GLLB-SC run on orthorhombic barium titanium oxide, +3.6% shear strain between [001] and [010] finished: theoretical band gap = 4.21 eV [experimental value: unstrained BaTiO3 (P4mm): band gap 3.1 eV (powder, diffuse reflectance)]
vdW-DF3-opt2 run on Li3CdSc8Ni4 (#139) finished: theoretical band gap = 0.00 eV
rVV10 run on SnWSe4 (#10) finished: theoretical band gap = 0.00 eV
HSE06 run on AuRhSe2 (#194), +4.5% shear strain between [0001] and [11-20] finished: theoretical band gap = 0.89 eV